Calculated properties

Crystal  Symmetry  System  Functional  Remark  Result  measured
NiAs-type scandium monotelluride  -  -  PET-OMAD-S (machine-learned potential)  -  average volume per atom 25 Å3/atom  -
Au2SiSe3  Cmc21  -  r2SCAN  -  density ρ 6.792 g/cc; ⟨d_NN⟩ 2.341 Å; cell length a 12.75 Å; lattice constant b 8.250 Å; c lattice constant 6.126 Å; average distance from the Au site to its 4 nearest neighbors 2.758 Å  -
RhPt5  Cmmm  +3% biaxial strain in the (010) plane, other dimensions held  PBEsol  -  lowest zone-center optical phonon frequency (negative if imaginary) 95.45 1/cm  -
Pb3Sn3S4Se2  P3m1  -  r2SCAN  -  average volume per atom 26 Å3/atom  -
Ag2HgSnS3Te  Cm  -  rev-vdW-DF2  -  enthalpy of formation -0.2 eV atom⁻¹  -
H2Sb2ZrO6  P-3m1  -  HSE06+D3  without LO-TO splitting  maximum zone-center phonon frequency (no LO-TO splitting) 2080 1/cm  -
BaSb2Al2O7  R32  +2.4% uniaxial deformation along [11-20]  PBEsol  -  E_strain 2.568 meV per atom; uniaxial stress (tension positive) 2.087 GPa  -
Ba2SrCaTe4  Cmmm  -  r2SCAN+D3(BJ)  doubtful  m_e* 0.37 m₀  -
Cu2MgSiS2Te2  Fmm2  -  MACE-MPA-0 (machine-learned potential)  -  arithmetic mean of the Voigt and Reuss shear moduli 18.52 GPa; Young's modulus E in the Hill approximation 49.49 GPa; frequency of the highest optical mode at Γ in the computed cell 392.5 1/cm; Poisson's ratio from the Hill-averaged bulk and shear moduli 0.336; aggregate compressional wave velocity V_P 4.118 km/s; transverse wave speed c_T in a polycrystalline solid 2.046 km/s  -
CuCNSe  R3m  -  vdW-DF-cx  -  elastic Debye temperature θ_D 214.7 K  -
rock-salt niobium(IV) carbide  -  biaxially strained by +2% in the (110) plane  MEAM (force field)  -  average volume per atom 12 Å3/atom  unstrained NbC (Fm-3m): volume 11.16 Å³/atom (diffraction)
Al2SSe2  Cc  -  r2SCAN  -  calculated energy band gap 3.2 eV  -
Pt2IrGe  Fmmm  -  r2SCAN  -  average DOS within approximately ±0.2 eV of the Fermi level 0.629 states/eV per atom  -
PdSnSb2  Cmmm  -  optB88-vdW  -  average DOS within approximately ±0.2 eV of the Fermi level 0.585 states/eV per atom; Fermi-surface average of v_F 7.577 10⁵ m/s  -
ScNbRuFe  F-43m  -  HSE06  -  calculated energy band gap 0.0 eV  -
RbKSe  P4_2/mmc  -  MS-B86bl  -  m_e* 0.36 m₀  -
AgAcPH  P4/nmm  -  r2SCAN  -  average volume per atom 19 Å3/atom  -
GeSi2  I-4m2  -  PET-MAD-S 1.6 (machine-learned potential)  -  average volume per atom 21 Å3/atom  -
NbRh2  P6_3/mmc  -  PBEsol  -  average DOS within approximately ±0.2 eV of the Fermi level 0.996 states/eV per atom; arithmetic mean of the Voigt and Reuss shear moduli 71.51 GPa; Young's modulus E in the Hill approximation 196.4 GPa; elastic modulus C11 412.3 GPa; elastic modulus C12 229.8 GPa; elastic modulus C13 157.8 GPa  -
CaGaTaO5  C2/c  -  PBEsol  -  enthalpy of formation -2.7 eV atom⁻¹  -
NbPd2  Immm  -  LDA  -  average volume per atom 15 Å3/atom  -
Nb3CN2  Cm  -  PET-OMAD-S (machine-learned potential)  -  arithmetic mean of the Voigt and Reuss shear moduli 173.3 GPa; Young's modulus E in the Hill approximation 432.8 GPa; Poisson's ratio from the Hill-averaged bulk and shear moduli 0.249; aggregate compressional wave velocity V_P 7.984 km/s; transverse wave speed c_T in a polycrystalline solid 4.618 km/s; elastic Debye temperature θ_D 689.3 K  -
silver(II) trifluoromethanesulfonate  P-1  -  r2SCAN  -  average DOS within approximately ±0.4 eV of the Fermi level 0.134 states/eV per atom  -
chlorosilane  Cmc2_1  at 4 GPa  r2SCAN+D3(BJ)  without LO-TO splitting  maximum zone-center phonon frequency (no LO-TO splitting) 2379 1/cm  -
Hf2PtAl3  Cmmm  -  PBEsol  -  lowest zone-center optical phonon frequency (negative if imaginary) 87.26 1/cm  -
InAl3As4  I-42m  on the lattice of InAl3P4  mBEEF  -  calculated energy band gap 1.9 eV  -
InB3Sb2As2  R3m  -  PBEsol  -  bulk modulus 86 GPa  -
TaRe2MoP4  P3m1  -  HSE06  -  calculated energy band gap 0.0 eV  -
In5GaAs2Sb4  C2  -  PBEsol  without LO-TO splitting  maximum zone-center phonon frequency (no LO-TO splitting) 214 1/cm  -
CdSnO3  R3c  -  r2SCAN+rVV10  -  directional harmonic mean hole mass ⟨1/m_h*⟩⁻¹ 2.175 m₀; structural energy difference relative to the R-3 form 8.08 meV per atom  -
Sr2CdO2ClBr  I4mm  -  MS1  -  average volume per atom 21 Å3/atom  -
Ca3La2  R-3m  at 2 GPa  r2SCAN  -  calculated energy band gap 0.0 eV  -